DFT results

formula  symmetry  case  theory  remark  result  lab value
VPt3  Pm-3m  -  PBE  -  mean atomic volume 15.0 Å^3/atom  volume 14.59 Å³/atom (diffraction)
CdZn2Se3  P6_3mc, no. 186  -  PBE  -  computed minimum direct energy gap 0.731 eV  -
NaCl-type silver chloride  -  +1.5% uniaxial strain along [110]  PBEsol  without LO-TO splitting  highest Γ-point phonon frequency 121 cm⁻¹  unstrained AgCl (Fm-3m): highest zone-centre phonon 119 cm⁻¹ (25 K, far-infrared reflection)
alpha-beryllium chloride  -  -  PET-OMAD-S+D3(BJ) (machine-learned potential)  -  K_0 13 GPa  -
NaSnFe2F9  C2/c, no. 15  -  PBE+U  -  a-axis length 7.601 Å; unit-cell parameter b 12.43 Å; length of lattice vector c 7.688 Å; lattice angle β of the conventional cell 95.50 deg  -
TaRuP2  Pmm2, no. 25  on the lattice of TaNbP2  PBE  -  computed energy band gap 0.00 eV  -
silver sulfide (Ag2S)  Fm-3m, no. 225  -  PBEsol  -  mean atomic volume 18.8 Å^3/atom  Ag2S (P21/c): volume 18.90 Å³/atom (diffraction)
Ru3Ga  Fm-3m, no. 225  -  PBEsol  -  lowest ω_opt(Γ) (< 0 if imaginary) 182.9 cm⁻¹  -
Ni2GeSi  Pmn21  -2% biaxial strain in the (001) plane  PBEsol  doubtful  elastic strain energy 8.675 meV atom⁻¹  -
zinc-blende GaN  F-43m  +1.5% uniaxial strain along [111]  GFN1-xTB (tight binding)  -  lowest ω_opt(Γ) (< 0 if imaginary) 397.1 cm⁻¹  -
Ta2Nb2MoC5  R-3m, no. 166  -  PBE  -  a-axis length 3.152 Å; length of lattice vector c 38.61 Å; mass density 10.55 g cm⁻³; mean nearest-neighbour (NN) spacing 2.224 Å  -
TaW6N7  R-3  -  PBEsol  -  mass density 16.18 g cm⁻³; mean nearest-neighbour (NN) spacing 2.114 Å; a-axis length 8.184 Å; length of lattice vector c 7.333 Å; W-site bond length averaged over the 6 nearest neighbours 2.184 Å  -